Calculations on TaNbC (No. 156) with PET-OMat-S (machine-learned potential) yield a cell volume per atom of 14.1 A^3/atom.
Calculations on ordered Ga0.2Al0.8P (No. 8) with PBE+D3(BJ) yield a calculated E_g of 1.62 eV.
With r²SCAN, we obtain for Ta2Nb2AsP3 (Pmm2) (-2.4% uniaxial strain along [100]) an a-axis length of 3.269 Å, a b of 3.396 Å, a lattice constant c of 11.59 Å, a ρ_calc of 9.231 g/cm3, a nearest-neighbor distance averaged over all atoms of 2.534 Å and a shortest center-to-vertex distance in the Ta coordination polyhedron of 2.520 Å.
Calculations on ordered Ga0.5Al0.5P0.25As0.75 (No. 8) (+2% uniaxial strain parallel to [100]) with MACE-MPA-0 (machine-learned potential) yield an E(ε) − E(0) of 3.381 meV per atom and a σ (uniaxial, tension positive) of 2.369 GPa.
With SCAN, we obtain for HfCoPdSi2 (Cmme) a N(E) within ~0.2 eV of E_F of 0.510 states/eV per atom.
Calculations on CsCl-type InLa with WC yield a N(E) within ~0.2 eV of E_F of 0.616 states/eV per atom and a mean magnitude of the group velocity on the Fermi surface of 3.434 10⁵ m/s.
With TPSS, we obtain for ordered LiTa0.5Nb0.5O3 (No. 148) (+1.6% biaxial strain in (0001), no Poisson relaxation) a calculated E_g of 2.87 eV.
Calculations on FeCoPd2 (Fm-3m) with GGA-PBEsol yield a N(E) within ~0.2 eV of E_F of 1.570 states/eV per atom, a mean magnitude of the group velocity on the Fermi surface of 2.157 10⁵ m/s, an electron spin polarization in an energy window around E_F of -87.15 % and a maximum site-projected spin moment of 3.067 μ_B.
With GGA-PBEsol, we obtain for CdZnS2 (P3m1) a frequency of the lowest Γ-point optical mode (negative values denote imaginary frequencies) of 49.19 1/cm and a direction-averaged optical dielectric constant of 6.188.
Calculations on indium gallium zinc oxide (No. 160) (-0.5% uniaxial strain parallel to [11-20]) with PBE+D3(BJ) yield a m_e* of 0.18 m₀. As measured, unstrained InGaZnO4 (amorphous) has an electron mass of 0.34 m_e.
Calculations on Li3Co2NiO6 (No. 12) (biaxially strained by +0.8% in the (001) plane) with PET-OMat-S (machine-learned potential) yield an E(ε) − E(0) of 0.744 meV per atom and a mean in-plane normal stress in the tension-positive convention of 1.794 GPa.
Calculations on InScO3 (R3m) with SevenNet-0+D3(BJ) (machine-learned potential) yield a single-crystal elastic constant C44 of 49.48 GPa, a Poisson's ratio ν_H in the Hill approximation of 0.353, a longitudinal wave velocity of the polycrystalline aggregate of 6.629 km s⁻¹, a transverse acoustic velocity v_T in polycrystalline form of 3.160 km s⁻¹ and an elastic-constant Debye temperature T_D of 450.0 K.
Calculations on TiSiC2 (P63mc) (-3% biaxial strain in the (0001) plane, other dimensions held) with GGA-PBE yield a directionally averaged hole effective mass (harmonic mean) of 0.390 m₀, an E(ε) − E(0) of 32.06 meV per atom and a mean in-plane normal stress in the tension-positive convention of -15.11 GPa.
Calculations on LiLaTi2O6 (No. 121) (under an applied pressure of 6 GPa) with GGA-PBEsol (remark: doubtful) yield a m_e* of 0.72 m₀.
Calculations on wurtzite zinc(II) sulfide (-2.4% uniaxial strain parallel to [11-20]) with PET-OMAD-S (machine-learned potential) yield a cell volume per atom of 19.0 A^3/atom. Experimentally, unstrained ZnS (P63mc) has a volume of 19.81 Å³/atom (diffraction).
Calculations on molybdenum monoarsenide (No. 109) (in the unit cell of NbAs) with MS2 yield a N(E) within ~0.2 eV of E_F of 0.719 states/eV per atom and a mean magnitude of the group velocity on the Fermi surface of 3.433 10⁵ m/s.
With MACE-MPA-0 (machine-learned potential), we obtain for silicon dioxide (No. 180) a frequency of the lowest Γ-point optical mode (negative values denote imaginary frequencies) of -54.05 1/cm.
With LAK, we obtain for Ti2SiGeO8 (Imm2) a cell volume per atom of 9.7 A^3/atom.
Calculations on Y3NbO7 (Cmcm) with HSE06@PBE yield a calculated E_g of 4.79 eV.
Calculations on IrWO5 (No. 38) with rSCAN yield a cell volume per atom of 13.1 A^3/atom.
Calculations on ordered CaBr0.5I1.5 (No. 156) with PBE+D3(BJ) yield a ρ_calc of 3.987 g/cm3, a nearest-neighbor distance averaged over all atoms of 3.051 Å, an a-axis length of 4.387 Å, a lattice constant c of 13.51 Å and a Ca-site bond length averaged over the 6 nearest neighbours of 3.067 Å.
Calculations on Sc3Al2BN6 (No. 156) with r²SCAN yield a directionally averaged hole effective mass (harmonic mean) of 1.817 m₀.
With LDA, we obtain for Li2InSn (No. 194) (under an applied pressure of 2 GPa) a N(E) within ~0.2 eV of E_F of 0.516 states/eV per atom.
With GGA-PBE, we obtain for MgTiO3 (P4mm) (remark: doubtful) a m_e* of 1.06 m₀.
Calculations on SnGeTe2 (R-3m) (+0.8% biaxial strain in the (0001) plane) with HSE06@PBE yield a calculated E_g (direct) of 0.522 eV.
With revPBE, we obtain for FePt2Ni (No. 123) a magnetic moment of 1.20 μ_B/atom.
Calculations on CuRhAl (No. 156) with GGA-PBEsol yield a N(E) within ~0.2 eV of E_F of 0.459 states/eV per atom and a mean magnitude of the group velocity on the Fermi surface of 5.474 10⁵ m/s.
With WC, we obtain for NaSr2SiBr (P4mm) a calculated E_g of 0.00 eV.
With r²SCAN, we obtain for CaCuZrO4 (I4mm) (remark: doubtful) a N(E) within ~0.2 eV of E_F of 0.092 states/eV per atom.
With r²SCAN, we obtain for TiPN3 (Amm2) a bulk modulus B_0 of 191 GPa.
With rev-vdW-DF2, we obtain for Mn2AsBr (No. 160) a formation enthalpy of -0.08 eV atom⁻¹.
Calculations on ordered PbS0.5Se0.5 (No. 166) with GGA-PBEsol yield a cell volume per atom of 26.9 A^3/atom.